Relaxed structures from a DFT study of interstitial Ag in Sb2S3 (Pnma)

They can include metastable forms and reference structures, such as a clean host or a free molecule. Learned potentials proposed many of the starting structures, and made any amorphous part.

A periodic cell (AgS36Sb24, charge +1), relaxed in r2SCAN+rVV10:
61
Lattice="0 0 -11.2231 0 -11.4668 0 -11.522 0 0" pbc="T T T"
Sb -9.6 -6.91 -10.521
Sb -5.772 -6.903 -10.454
Sb -1.903 -6.911 -10.438
S -5.753 -1.475 -10.135
S -1.965 -1.464 -10.139
S -9.62 -1.44 -10.122
S -9.607 -9.214 -9.547
S -5.944 -9.16 -9.487
S -1.772 -9.173 -9.47
Sb -3.851 -2.702 -8.985
Sb -7.693 -2.556 -8.859
Sb -0.019 -2.546 -8.859
S -11.494 -6.237 -8.745
S -7.712 -6.241 -8.749
S -3.844 -6.222 -8.722
Ag -3.901 -10.289 -8.645
S -3.836 -0.774 -7.277
S -7.668 -0.526 -7.348
S -0.017 -0.524 -7.339
Sb -11.493 -8.243 -7.185
Sb -7.68 -8.245 -7.184
Sb -3.82 -8.082 -6.959
S -9.596 -3.43 -6.578
S -5.777 -3.462 -6.532
S -1.89 -3.457 -6.526
S -9.582 -7.114 -5.931
S -5.816 -7.047 -5.882
S -1.817 -7.045 -5.876
Sb -9.598 -1.157 -5.614
Sb -5.82 -1.201 -5.541
Sb -1.855 -1.203 -5.52
Sb -11.508 -4.553 -4.808
Sb -7.68 -4.548 -4.812
Sb -3.828 -4.525 -4.796
S -7.704 -9.981 -4.595
S -0.019 -9.975 -4.594
S -3.864 -9.878 -4.628
S -11.497 -2.271 -3.824
S -7.696 -2.272 -3.824
S -3.84 -2.28 -3.792
Sb -9.616 -8.893 -3.322
Sb -5.805 -8.849 -3.326
Sb -1.908 -8.847 -3.32
S -5.757 -5.192 -3.059
S -1.898 -5.188 -3.055
S -9.589 -5.196 -3.045
S -5.787 -10.992 -1.938
S -1.911 -10.985 -1.935
S -9.614 -10.948 -1.827
Sb -9.582 -3.197 -1.509
Sb -5.765 -3.18 -1.548
Sb -1.876 -3.175 -1.537
S -3.849 -8.061 -1.058
S -7.678 -8.038 -1.038
S -0.02 -8.043 -1.039
Sb -3.852 -10.42 -0.407
S -11.492 -4.298 -0.256
S -7.663 -4.295 -0.256
S -3.814 -4.281 -0.3
Sb -7.737 -10.304 -0.057
Sb -11.491 -10.299 -0.042

A periodic cell (AgS36Sb24, charge -1), relaxed in r2SCAN+rVV10 with forces of up to 0.12 eV/Å left:
61
Lattice="0 0 -11.2231 0 -11.4668 0 -11.522 0 0" pbc="T T T"
Sb -9.518 -6.919 -10.604
Sb -5.852 -6.926 -10.607
Sb -1.923 -6.903 -10.556
S -6.059 -1.216 -10.435
S -1.882 -1.257 -10.324
S -9.545 -1.273 -10.225
S -1.931 -9.179 -9.58
S -5.771 -9.182 -9.549
S -9.635 -9.138 -9.519
Sb -3.633 -2.669 -9.257
Sb -0.146 -2.598 -9.164
Sb -7.69 -2.487 -9.133
S -7.68 -6.265 -8.785
S -3.843 -6.333 -8.764
S -0.021 -6.289 -8.759
Ag -1.933 -4.593 -8.365
S -0.096 -0.614 -7.35
Sb -7.668 -8.297 -7.269
S -7.645 -0.565 -7.34
S -3.73 -0.646 -7.345
Sb -11.508 -8.305 -7.215
Sb -3.817 -8.327 -7.2
S -5.667 -3.568 -6.513
S -9.651 -3.548 -6.544
S -1.893 -3.512 -6.109
S -9.578 -7.188 -5.985
S -5.743 -7.186 -5.994
S -1.911 -7.175 -5.956
Sb -9.579 -1.259 -5.673
Sb -5.721 -1.252 -5.688
Sb -1.92 -1.083 -5.637
Sb -7.656 -4.577 -4.827
Sb -11.451 -4.617 -4.672
Sb -3.876 -4.609 -4.674
S -7.702 -10.017 -4.63
S -3.891 -9.977 -4.579
S -0.022 -9.982 -4.601
S -7.679 -2.286 -3.912
S -11.428 -2.355 -3.652
S -3.882 -2.351 -3.654
Sb -9.602 -8.923 -3.357
Sb -5.818 -8.864 -3.368
Sb -1.945 -8.881 -3.336
S -9.493 -5.207 -2.951
S -5.834 -5.203 -2.96
S -1.884 -5.264 -2.915
S -9.601 -10.954 -1.854
S -5.795 -10.886 -1.845
S -1.924 -10.909 -1.839
Sb -1.891 -3.103 -1.704
Sb -9.53 -3.101 -1.549
Sb -5.829 -3.076 -1.549
S -11.514 -8.005 -1.099
S -3.858 -8.006 -1.093
S -7.688 -7.957 -1.04
S -11.464 -4.165 -0.272
S -3.852 -4.157 -0.298
S -7.664 -4.275 -0.174
Sb -11.521 -10.26 -0.09
Sb -3.864 -10.26 -0.076
Sb -7.676 -10.426 -0.047

A periodic cell (AgS36Sb24, atomic moments summing to 0.6 μB), relaxed in r2SCAN+rVV10:
61
Lattice="0 0 -11.2231 0 -11.4668 0 -11.522 0 0" pbc="T T T"
Sb -9.541 -6.9 -10.575
Sb -5.838 -6.904 -10.595
Sb -1.924 -6.947 -10.628
S -5.92 -1.302 -10.255
S -1.918 -1.279 -10.279
S -9.57 -1.329 -10.173
S -5.767 -9.164 -9.556
S -1.93 -9.187 -9.59
S -9.62 -9.143 -9.533
Sb -3.73 -2.613 -9.197
Sb -0.093 -2.566 -9.138
Sb -7.689 -2.547 -9.046
S -7.68 -6.258 -8.782
S -3.852 -6.324 -8.794
S -0.01 -6.291 -8.787
Ag -1.957 -4.648 -8.329
S -3.764 -0.619 -7.37
S -0.071 -0.6 -7.367
Sb -7.664 -8.29 -7.263
S -7.669 -0.578 -7.345
Sb -11.511 -8.288 -7.216
Sb -3.821 -8.304 -7.2
S -9.645 -3.538 -6.547
S -5.691 -3.544 -6.539
S -1.888 -3.485 -6.168
S -9.58 -7.183 -5.984
S -5.743 -7.178 -5.983
S -1.911 -7.147 -5.973
Sb -9.587 -1.246 -5.663
Sb -5.736 -1.24 -5.678
Sb -1.926 -1.072 -5.655
Sb -7.652 -4.568 -4.844
Sb -11.455 -4.608 -4.685
Sb -3.857 -4.594 -4.685
S -7.705 -10.036 -4.64
S -3.878 -9.993 -4.599
S -0.022 -9.992 -4.615
S -7.676 -2.29 -3.897
S -11.452 -2.344 -3.679
S -3.877 -2.33 -3.692
Sb -9.604 -8.929 -3.375
Sb -5.811 -8.902 -3.379
Sb -1.941 -8.899 -3.335
S -9.508 -5.217 -2.973
S -5.81 -5.197 -2.974
S -1.901 -5.243 -2.931
S -9.594 -10.941 -1.836
S -5.795 -10.914 -1.833
S -1.925 -10.925 -1.837
Sb -1.893 -3.09 -1.687
Sb -9.542 -3.125 -1.581
Sb -5.806 -3.097 -1.563
S -11.516 -8.017 -1.098
S -3.856 -8.017 -1.1
S -7.685 -7.988 -1.041
S -11.478 -4.159 -0.275
S -3.846 -4.146 -0.279
S -7.66 -4.261 -0.196
Sb -11.515 -10.276 -0.089
Sb -7.666 -10.329 -0.058
Sb -3.85 -10.27 -0.074

A periodic cell (AgS36Sb24, charge +2, atomic moments summing to 0.7 μB), relaxed in r2SCAN+rVV10:
61
Lattice="0 0 -11.2231 0 -11.4668 0 -11.522 0 0" pbc="T T T"
Sb -1.747 -6.99 -10.719
Sb -9.274 -6.934 -10.683
Sb -5.577 -6.863 -10.542
S -2.091 -1.376 -10.168
S -9.725 -1.389 -10.117
S -5.931 -1.395 -10.116
S -9.468 -9.185 -9.623
S -1.831 -9.208 -9.624
S -5.626 -9.145 -9.565
Sb -0.162 -2.495 -9.041
S -11.314 -6.472 -8.915
Sb -4.011 -2.479 -8.858
S -7.561 -6.259 -8.825
S -3.694 -6.216 -8.834
Sb -7.805 -2.552 -8.835
Ag -1.15 -4.956 -7.711
Sb -7.55 -8.291 -7.289
Sb -3.718 -8.244 -7.344
S -0.177 -0.582 -7.346
S -7.814 -0.541 -7.322
S -3.997 -0.463 -7.344
Sb -11.341 -8.422 -7.243
S -9.735 -3.471 -6.58
S -5.895 -3.472 -6.555
S -2.316 -3.361 -6.426
S -1.713 -7.104 -6.131
S -9.49 -7.205 -6.021
S -5.647 -7.172 -6.037
Sb -9.768 -1.209 -5.588
Sb -5.949 -1.189 -5.568
Sb -2.095 -1.036 -5.618
Sb -7.855 -4.538 -4.872
S -7.599 -10.031 -4.683
S -3.742 -9.965 -4.666
Sb -4.054 -4.594 -4.707
S -11.464 -9.999 -4.642
Sb -0.133 -4.552 -4.601
S -7.832 -2.286 -3.851
S -0.147 -2.243 -3.787
S -4.002 -2.316 -3.747
Sb -9.503 -8.919 -3.431
Sb -5.679 -8.909 -3.449
Sb -1.841 -8.918 -3.295
S -9.735 -5.184 -3.01
S -5.949 -5.205 -3.015
S -2.028 -5.211 -2.954
S -1.837 -10.957 -1.856
S -9.474 -10.949 -1.873
S -5.67 -10.932 -1.894
Sb -5.881 -3.156 -1.557
Sb -9.696 -3.118 -1.517
Sb -2.058 -3.112 -1.544
S -11.406 -8.048 -1.156
S -7.53 -8.005 -1.129
S -3.735 -8.03 -1.118
S -7.818 -4.264 -0.262
S -3.96 -4.217 -0.274
Sb -7.529 -10.295 -0.162
S -0.095 -4.193 -0.223
Sb -11.358 -10.295 -0.104
Sb -3.718 -10.29 -0.09

A periodic cell (AgS36Sb24, charge +3), relaxed in r2SCAN+rVV10 with forces of up to 0.11 eV/Å left:
61
Lattice="0 0 -11.2231 0 -11.4668 0 -11.522 0 0" pbc="T T T"
Sb -11.485 -10.257 -11.202
Sb -9.536 -6.917 -10.564
Sb -5.721 -6.937 -10.428
Sb -1.825 -6.875 -10.393
S -5.75 -1.556 -10.106
S -9.649 -1.462 -10.11
S -2.086 -1.484 -10.082
S -9.576 -9.245 -9.576
Ag -3.83 -11.006 -9.498
S -5.766 -9.214 -9.413
S -1.814 -9.137 -9.386
Sb -3.899 -2.79 -8.813
Sb -7.735 -2.581 -8.837
Sb -0.045 -2.519 -8.8
S -7.655 -6.309 -8.746
S -11.449 -6.241 -8.719
S -3.817 -6.234 -8.681
S -3.888 -0.675 -7.333
S -7.689 -0.55 -7.335
S -0.059 -0.507 -7.316
Sb -11.454 -8.275 -7.2
Sb -7.705 -8.303 -7.166
Sb -3.805 -8.273 -7.202
S -5.79 -3.488 -6.579
S -1.931 -3.47 -6.576
S -9.65 -3.43 -6.629
S -5.77 -7.178 -5.933
S -1.846 -7.176 -5.927
S -9.555 -7.131 -5.907
Sb -9.622 -1.17 -5.616
Sb -5.864 -1.251 -5.535
Sb -1.877 -1.243 -5.506
Sb -11.508 -4.573 -4.82
Sb -7.716 -4.58 -4.786
Sb -3.854 -4.583 -4.819
S -3.856 -9.937 -4.679
S -11.511 -10.034 -4.575
S -7.705 -10.036 -4.582
S -7.712 -2.278 -3.853
S -3.865 -2.344 -3.798
S -0.02 -2.284 -3.846
Sb -5.79 -8.755 -3.559
Sb -1.899 -8.77 -3.534
Sb -9.606 -8.914 -3.273
S -9.621 -5.185 -3.051
S -5.806 -5.238 -3.081
S -1.906 -5.238 -3.085
S -5.769 -10.961 -1.996
S -1.9 -10.969 -2.003
S -9.601 -10.953 -1.759
Sb -1.928 -3.226 -1.582
Sb -9.606 -3.19 -1.452
Sb -5.757 -3.229 -1.535
S -3.819 -7.924 -1.19
S -7.64 -8.053 -1.003
S -0.006 -8.028 -1.014
Sb -3.829 -10.246 -0.757
S -3.83 -4.343 -0.302
S -0.007 -4.293 -0.256
S -7.686 -4.324 -0.25
Sb -7.708 -10.313 -0.02

A periodic cell (AgS36Sb24, charge +2, atomic moments summing to 0.7 μB), relaxed in r2SCAN+rVV10:
61
Lattice="0 0 -11.2231 0 -11.4668 0 -11.522 0 0" pbc="T T T"
Sb -3.837 -10.42 -11.16
Sb -7.664 -10.271 -11.163
Sb -11.484 -10.305 -11.141
Sb -9.523 -6.939 -10.439
Sb -1.778 -6.897 -10.276
S -9.677 -1.462 -10.252
S -5.808 -1.477 -10.215
S -1.997 -1.499 -10.225
Sb -5.715 -6.893 -10.131
S -9.506 -9.174 -9.391
S -5.664 -9.221 -9.373
S -1.822 -9.166 -9.306
Sb -7.763 -2.56 -8.979
Sb -0.071 -2.579 -9.008
Sb -3.897 -2.565 -8.879
S -7.589 -6.254 -8.552
S -11.39 -6.243 -8.59
S -3.786 -6.237 -8.519
S -0.048 -0.551 -7.467
S -7.763 -0.53 -7.46
S -3.895 -0.528 -7.447
Sb -11.442 -8.307 -7.13
Sb -7.623 -8.334 -7.061
Sb -3.731 -8.337 -7.092
S -9.692 -3.438 -6.697
S -5.825 -3.408 -6.716
S -1.986 -3.42 -6.701
S -5.671 -7.273 -5.756
S -9.486 -7.204 -5.82
S -1.822 -7.236 -5.83
Sb -5.864 -1.158 -5.685
Sb -1.999 -1.163 -5.671
Sb -9.712 -1.141 -5.732
Sb -7.94 -4.502 -5.026
Sb -3.945 -4.469 -5.046
Sb -0.128 -4.576 -4.89
S -11.43 -10.097 -4.502
S -7.651 -10.077 -4.483
S -3.756 -10.102 -4.505
S -7.758 -2.262 -3.959
S -3.882 -2.238 -3.981
S -0.091 -2.289 -3.934
Sb -5.682 -8.971 -3.386
S -5.898 -4.953 -3.262
Sb -1.819 -9.019 -3.213
Sb -9.564 -8.938 -3.211
S -9.678 -5.173 -3.186
S -2.005 -5.214 -3.19
Ag -4.763 -6.519 -1.922
S -1.823 -11.031 -1.682
S -9.556 -10.944 -1.676
S -5.676 -10.902 -1.695
Sb -1.962 -3.211 -1.678
Sb -9.655 -3.159 -1.623
Sb -5.868 -3.006 -1.579
S -11.448 -7.999 -0.867
S -7.628 -8.01 -0.922
S -3.462 -8.152 -0.842
S -3.958 -4.369 -0.494
S -7.703 -4.27 -0.399
S -0.032 -4.309 -0.394

A periodic cell (AgS36Sb24, charge +2, atomic moments summing to 0.7 μB), relaxed in r2SCAN+rVV10 with forces of up to 0.11 eV/Å left:
61
Lattice="0 0 -11.2231 0 -11.4668 0 -11.522 0 0" pbc="T T T"
Sb -3.937 -10.478 -11.17
Sb -7.796 -10.303 -11.168
Sb -0.1 -10.283 -11.179
Sb -9.72 -6.936 -10.435
Sb -5.907 -6.948 -10.311
Sb -2.024 -6.945 -10.274
S -5.708 -1.489 -10.231
S -1.896 -1.462 -10.214
S -9.556 -1.438 -10.245
S -9.703 -9.185 -9.428
S -2.006 -9.233 -9.381
S -5.887 -9.196 -9.313
Sb -7.637 -2.556 -8.996
Sb -11.465 -2.541 -8.987
Sb -3.796 -2.556 -8.887
S -7.82 -6.253 -8.62
S -3.918 -6.257 -8.591
S -0.097 -6.264 -8.632
S -7.628 -0.533 -7.461
S -11.437 -0.522 -7.449
S -3.786 -0.517 -7.437
Sb -7.755 -8.304 -7.13
Sb -3.92 -8.334 -7.107
Sb -0.059 -8.31 -7.104
S -9.496 -3.429 -6.674
S -5.686 -3.413 -6.682
S -1.838 -3.398 -6.708
S -9.697 -7.176 -5.852
S -5.834 -7.22 -5.862
S -1.985 -7.217 -5.83
Sb -9.511 -1.13 -5.719
Sb -5.696 -1.145 -5.666
Sb -1.834 -1.139 -5.679
Sb -3.705 -4.45 -5.071
Sb -11.273 -4.505 -4.997
Sb -7.57 -4.55 -4.931
S -7.783 -10.06 -4.505
S -3.934 -10.078 -4.539
S -0.073 -10.063 -4.491
S -11.43 -2.259 -3.952
S -3.775 -2.239 -3.968
S -7.58 -2.29 -3.925
Sb -2.004 -8.954 -3.347
S -1.751 -5.019 -3.257
Sb -5.86 -9.002 -3.25
Sb -9.674 -8.926 -3.213
S -9.505 -5.167 -3.187
S -5.66 -5.189 -3.187
Ag -3.45 -6.322 -2.152
S -5.854 -11.015 -1.708
S -9.676 -10.946 -1.706
S -2.044 -10.925 -1.715
Sb -5.688 -3.168 -1.674
Sb -9.495 -3.15 -1.631
Sb -1.763 -3.046 -1.63
S -0.099 -8.02 -0.962
S -7.763 -8.018 -0.924
S -4.101 -8.131 -0.747
S -7.589 -4.285 -0.388
S -3.686 -4.275 -0.442
S -11.426 -4.249 -0.39

A periodic cell (AgS36Sb24, charge +1), relaxed in r2SCAN+rVV10:
61
Lattice="0 0 -11.2231 0 -11.4668 0 -11.522 0 0" pbc="T T T"
Sb -1.926 -7.013 -10.715
Sb -9.536 -6.905 -10.6
Sb -5.831 -6.917 -10.62
S -1.938 -1.37 -10.199
S -9.609 -1.39 -10.131
S -5.774 -1.399 -10.131
S -9.605 -9.167 -9.585
S -5.769 -9.172 -9.589
S -1.921 -9.2 -9.584
Sb -3.851 -2.489 -8.941
Sb -0.007 -2.475 -8.946
S -11.448 -6.311 -8.84
S -7.683 -6.265 -8.819
S -3.923 -6.335 -8.845
Sb -7.688 -2.546 -8.842
Ag -1.946 -5.084 -8.008
S -7.685 -0.522 -7.352
Sb -11.479 -8.296 -7.262
Sb -7.664 -8.279 -7.26
Sb -3.858 -8.313 -7.259
S -3.808 -0.512 -7.345
S -0.03 -0.508 -7.341
S -9.611 -3.446 -6.597
S -5.735 -3.445 -6.601
S -1.895 -3.364 -6.33
S -1.907 -7.136 -6.06
S -9.57 -7.178 -5.992
S -5.751 -7.176 -5.995
Sb -9.6 -1.187 -5.602
Sb -5.767 -1.187 -5.609
Sb -1.926 -1.016 -5.564
Sb -7.668 -4.543 -4.839
Sb -11.493 -4.534 -4.74
Sb -3.827 -4.53 -4.738
S -7.703 -10.036 -4.647
S -3.854 -9.986 -4.641
S -0.033 -9.981 -4.643
S -7.671 -2.274 -3.869
S -11.486 -2.258 -3.781
S -3.864 -2.254 -3.787
Sb -9.611 -8.919 -3.406
Sb -5.792 -8.924 -3.402
Sb -1.941 -8.917 -3.312
S -9.55 -5.185 -3.04
S -5.77 -5.184 -3.044
S -1.903 -5.191 -3.02
S -1.93 -10.957 -1.851
S -9.609 -10.944 -1.858
S -5.771 -10.946 -1.853
Sb -9.564 -3.15 -1.542
Sb -5.749 -3.152 -1.544
Sb -1.897 -3.133 -1.541
S -7.686 -8.041 -1.096
S -3.841 -8.046 -1.111
S -0.017 -8.049 -1.113
S -7.651 -4.255 -0.251
S -11.487 -4.235 -0.274
S -3.817 -4.23 -0.268
Sb -7.7 -10.32 -0.106
Sb -3.87 -10.315 -0.085
Sb -0.003 -10.315 -0.088

A periodic cell (AgS36Sb24, charge +1), relaxed in r2SCAN+rVV10 with forces of up to 0.15 eV/Å left:
61
Lattice="0 0 -11.2231 0 -11.4668 0 -11.522 0 0" pbc="T T T"
Sb -9.574 -6.883 -10.513
Sb -5.759 -6.888 -10.521
Sb -1.907 -6.725 -10.541
S -1.957 -1.551 -10.124
S -9.616 -1.476 -10.143
S -5.795 -1.481 -10.143
S -1.895 -9.005 -9.606
S -9.606 -9.143 -9.509
S -5.748 -9.146 -9.51
Sb -11.478 -2.653 -8.868
Sb -3.931 -2.663 -8.867
Sb -7.704 -2.575 -8.873
S -11.51 -6.184 -8.755
S -3.835 -6.19 -8.758
S -7.673 -6.224 -8.748
Ag -1.957 -11.09 -8.393
Sb -7.663 -8.249 -7.251
S -11.457 -0.635 -7.317
S -7.692 -0.562 -7.323
S -3.937 -0.649 -7.303
Sb -11.5 -8.204 -7.231
Sb -3.822 -8.204 -7.227
S -9.599 -3.467 -6.563
S -5.773 -3.471 -6.557
S -1.921 -3.495 -6.565
S -9.574 -7.147 -5.955
S -5.743 -7.147 -5.958
S -1.898 -7.132 -5.941
Sb -1.937 -1.285 -5.466
Sb -9.553 -1.215 -5.539
Sb -5.846 -1.214 -5.536
Sb -11.504 -4.606 -4.842
Sb -7.673 -4.62 -4.8
Sb -3.843 -4.604 -4.839
S -7.699 -10.03 -4.604
S -3.864 -10.02 -4.62
S -0.015 -10.012 -4.619
S -7.692 -2.325 -3.831
S -3.836 -2.332 -3.827
S -0.013 -2.33 -3.83
Sb -9.62 -8.918 -3.352
Sb -5.777 -8.923 -3.358
Sb -1.938 -8.918 -3.366
S -9.592 -5.212 -3.065
S -5.758 -5.211 -3.064
S -1.912 -5.231 -3.083
S -9.601 -10.934 -1.804
S -5.76 -10.931 -1.797
S -1.924 -10.938 -1.83
Sb -1.903 -3.194 -1.617
Sb -9.577 -3.188 -1.526
Sb -5.756 -3.189 -1.521
S -11.512 -7.968 -1.08
S -3.846 -7.966 -1.07
S -7.678 -8.006 -1.031
S -11.506 -4.28 -0.298
S -7.664 -4.311 -0.284
S -3.817 -4.283 -0.299
Sb -11.515 -10.236 -0.121
Sb -3.858 -10.238 -0.115
Sb -7.69 -10.255 -0.021

A periodic cell (AgS36Sb24, atomic moments summing to 0.6 μB), relaxed in r2SCAN+rVV10:
61
Lattice="0 0 -11.2231 0 -11.4668 0 -11.522 0 0" pbc="T T T"
Sb -7.665 -10.201 -11.183
Sb -9.519 -6.818 -10.423
Sb -5.713 -6.836 -10.437
Sb -1.862 -6.823 -10.263
S -1.994 -1.465 -10.156
S -9.688 -1.403 -10.212
S -5.823 -1.402 -10.214
S -9.587 -9.101 -9.46
S -5.735 -9.107 -9.459
S -1.901 -9.122 -9.393
Sb -3.946 -2.555 -8.915
Sb -0.037 -2.556 -8.907
Sb -7.753 -2.469 -8.948
S -7.647 -6.186 -8.671
S -11.496 -6.17 -8.612
S -3.821 -6.183 -8.622
S -7.745 -0.46 -7.45
S -3.916 -0.519 -7.42
S -0.049 -0.52 -7.416
Sb -11.447 -8.279 -7.199
Sb -3.853 -8.287 -7.2
Sb -7.65 -8.21 -7.142
S -9.631 -3.457 -6.664
S -5.847 -3.44 -6.658
S -1.974 -3.416 -6.689
S -1.896 -7.312 -5.893
S -9.57 -7.104 -5.904
S -5.741 -7.107 -5.906
Sb -9.674 -1.161 -5.671
Sb -1.996 -1.16 -5.671
Sb -5.83 -1.142 -5.677
Sb -7.768 -4.525 -4.866
Sb -3.969 -4.502 -4.946
Sb -0.034 -4.496 -4.933
S -11.12 -10.127 -4.749
S -4.25 -10.1 -4.731
S -7.689 -9.959 -4.532
S -3.916 -2.23 -3.959
S -0.045 -2.222 -3.955
S -7.739 -2.274 -3.851
Sb -1.925 -9.459 -3.812
Sb -9.571 -8.858 -3.321
Sb -5.816 -8.84 -3.311
S -1.979 -4.952 -3.193
S -9.686 -5.151 -3.126
S -5.787 -5.155 -3.133
Ag -1.823 -7.193 -2.358
S -1.902 -11.036 -1.757
S -9.579 -10.864 -1.729
S -5.773 -10.86 -1.743
Sb -9.64 -3.124 -1.62
Sb -5.793 -3.135 -1.623
Sb -1.953 -3.026 -1.436
S -3.866 -7.952 -0.95
S -11.445 -7.944 -0.912
S -7.665 -7.92 -0.926
S -7.712 -4.233 -0.369
S -3.851 -4.259 -0.333
S -0.044 -4.254 -0.337
Sb -3.825 -10.246 -0.061
Sb -11.502 -10.247 -0.031

A periodic cell (AgS36Sb24, charge -1), relaxed in r2SCAN+rVV10:
61
Lattice="0 0 -11.2231 0 -11.4668 0 -11.522 0 0" pbc="T T T"
S -3.345 -4.398 -11.088
Sb -5.746 -6.973 -10.545
Sb -9.574 -6.912 -10.539
Sb -1.917 -6.913 -10.515
S -9.638 -1.438 -10.208
S -1.905 -1.396 -10.189
S -5.826 -1.382 -10.055
S -9.6 -9.193 -9.577
S -1.872 -9.257 -9.535
S -5.755 -9.222 -9.536
Sb -0.029 -2.538 -8.898
S -3.813 -6.368 -8.757
S -7.669 -6.307 -8.776
S -11.482 -6.248 -8.751
Sb -7.764 -2.59 -8.779
Sb -3.751 -2.596 -8.832
S -11.518 -0.505 -7.416
S -7.746 -0.521 -7.396
S -3.839 -0.506 -7.425
Sb -7.693 -8.377 -7.313
Sb -3.743 -8.444 -7.316
Sb -11.478 -8.282 -7.268
S -5.759 -3.453 -6.762
S -9.658 -3.417 -6.69
S -1.895 -3.421 -6.727
S -5.712 -7.363 -6.065
S -9.549 -7.214 -5.993
S -1.895 -7.237 -6.003
Sb -9.652 -1.172 -5.661
Sb -5.76 -1.242 -5.639
Sb -1.979 -1.209 -5.634
Sb -7.706 -4.633 -4.868
Sb -3.825 -4.621 -4.94
Sb -11.49 -4.567 -4.759
S -3.833 -10.076 -4.645
S -7.703 -10.047 -4.644
S -0.015 -10.023 -4.608
S -7.627 -2.331 -3.998
S -3.882 -2.33 -4.001
S -0.038 -2.273 -3.906
Sb -5.767 -8.845 -3.574
Sb -9.618 -8.897 -3.36
Sb -1.927 -8.931 -3.361
S -5.768 -5.509 -3.431
S -1.961 -5.19 -3.102
S -9.553 -5.136 -3.107
S -9.576 -10.95 -1.882
S -5.71 -10.895 -1.85
S -1.92 -10.965 -1.844
Ag -5.13 -4.41 -1.435
Sb -1.882 -3.195 -1.409
Sb -9.546 -3 -1.363
Sb -6.515 -2.089 -1.167
S -11.497 -8.052 -1.132
S -7.651 -8.016 -1.093
S -3.816 -8.03 -1.041
S -11.475 -4.307 -0.323
Sb -7.664 -10.338 -0.166
S -7.8 -4.266 -0.195
Sb -11.504 -10.294 -0.097
Sb -3.777 -10.305 -0.061

A periodic cell (AgS36Sb24, charge -1), relaxed in r2SCAN+rVV10:
61
Lattice="0 0 -11.2231 0 -11.4668 0 -11.522 0 0" pbc="T T T"
Sb -7.642 -10.263 -11.205
Sb -3.843 -10.174 -11.184
S -1.526 -1.34 -10.588
Sb -1.818 -6.885 -10.464
Sb -9.541 -6.898 -10.417
S -5.934 -1.489 -10.386
Sb -5.714 -6.801 -10.337
S -9.637 -1.431 -10.235
S -5.735 -9.175 -9.457
S -1.886 -9.157 -9.48
S -9.552 -9.135 -9.383
Sb -4.574 -3.763 -9.329
Ag -3.565 -1.194 -9.279
Sb -7.706 -2.586 -9.073
Sb -0.027 -2.503 -9.043
S -3.772 -6.311 -8.677
S -11.487 -6.222 -8.674
S -7.629 -6.233 -8.631
S -7.701 -0.534 -7.455
S -0.064 -0.511 -7.413
Sb -11.473 -8.264 -7.171
Sb -7.634 -8.307 -7.18
S -3.888 -0.203 -7.12
Sb -3.791 -8.407 -6.866
S -9.63 -3.432 -6.625
S -5.783 -3.376 -6.592
S -1.985 -3.37 -6.59
S -9.539 -7.188 -5.924
S -5.716 -7.157 -5.867
S -1.849 -7.124 -5.878
Sb -9.655 -1.157 -5.715
Sb -5.812 -1.086 -5.686
Sb -1.978 -1.104 -5.592
Sb -7.76 -4.542 -4.883
Sb -3.861 -4.472 -4.893
Sb -0.105 -4.502 -4.942
S -7.658 -9.988 -4.521
S -0.008 -9.964 -4.533
S -3.821 -9.829 -4.45
S -11.502 -2.269 -3.888
S -3.885 -2.225 -3.852
S -7.756 -2.313 -3.812
Sb -9.586 -8.923 -3.254
Sb -5.824 -8.801 -3.192
Sb -1.832 -8.753 -3.19
S -9.639 -5.218 -3.153
S -5.805 -5.193 -3.15
S -1.945 -5.158 -3.148
S -9.57 -10.954 -1.778
S -1.892 -10.834 -1.768
S -5.732 -10.881 -1.741
Sb -9.633 -3.206 -1.658
Sb -5.86 -3.137 -1.728
Sb -1.819 -3.109 -1.591
S -11.458 -7.957 -0.976
S -7.678 -7.988 -0.97
S -3.804 -7.935 -1
S -3.84 -4.342 -0.48
S -7.704 -4.276 -0.357
S -0.008 -4.358 -0.349
Sb -0.01 -10.31 -0.025

A periodic cell (AgS36Sb24, charge +3), relaxed in r2SCAN+rVV10 with forces of up to 0.18 eV/Å left:
61
Lattice="0 0 -11.2231 0 -11.4668 0 -11.522 0 0" pbc="T T T"
Sb -3.821 -10.282 -11.103
Sb -5.697 -6.892 -10.453
Sb -9.492 -6.892 -10.426
Sb -1.871 -6.935 -10.409
S -9.672 -1.513 -10.269
S -5.792 -1.464 -10.231
S -1.986 -1.513 -10.138
S -1.881 -9.218 -9.456
S -5.638 -9.149 -9.427
S -9.614 -9.096 -9.283
Sb -7.726 -2.561 -9.082
Sb -11.495 -2.573 -8.781
Sb -3.974 -2.587 -8.825
S -7.567 -6.228 -8.728
S -3.773 -6.206 -8.698
S -0.026 -6.208 -8.653
S -7.758 -0.561 -7.449
S -3.915 -0.515 -7.433
S -0.021 -0.479 -7.445
Sb -11.28 -8.305 -7.324
Sb -7.559 -8.28 -7.182
Sb -3.798 -8.192 -7.149
S -9.659 -3.38 -6.674
S -5.874 -3.385 -6.684
S -1.929 -3.331 -6.726
S -9.479 -7.195 -5.967
S -5.682 -7.136 -5.881
S -1.884 -6.825 -5.895
Sb -5.876 -1.077 -5.699
Sb -2.014 -1.105 -5.6
Sb -9.692 -1.031 -5.646
Sb -11.441 -4.357 -5.16
Sb -4.047 -4.462 -5.09
Sb -7.691 -4.576 -4.812
S -11.457 -10.028 -4.6
S -7.638 -10.026 -4.606
S -3.819 -10.03 -4.52
S -3.829 -2.273 -3.957
S -0.065 -2.23 -3.956
S -2.433 -6.461 -3.927
S -7.747 -2.28 -3.895
Sb -9.578 -8.958 -3.356
Sb -5.724 -8.922 -3.307
S -9.611 -5.189 -3.156
S -5.764 -5.171 -3.202
Sb -1.885 -9.169 -3.078
Ag -0.588 -5.852 -2.443
S -9.531 -10.971 -1.776
S -5.771 -10.941 -1.743
Sb -9.566 -3.118 -1.678
Sb -5.73 -3.145 -1.661
S -1.822 -11.203 -1.63
S -3.75 -8.112 -1.054
Sb -1.957 -2.83 -1.137
S -11.456 -8.075 -0.983
S -7.679 -8.001 -0.878
S -3.79 -4.366 -0.491
S -0.06 -4.344 -0.462
S -7.659 -4.249 -0.409
Sb -7.623 -10.35 -0.089
Sb -11.477 -10.367 0
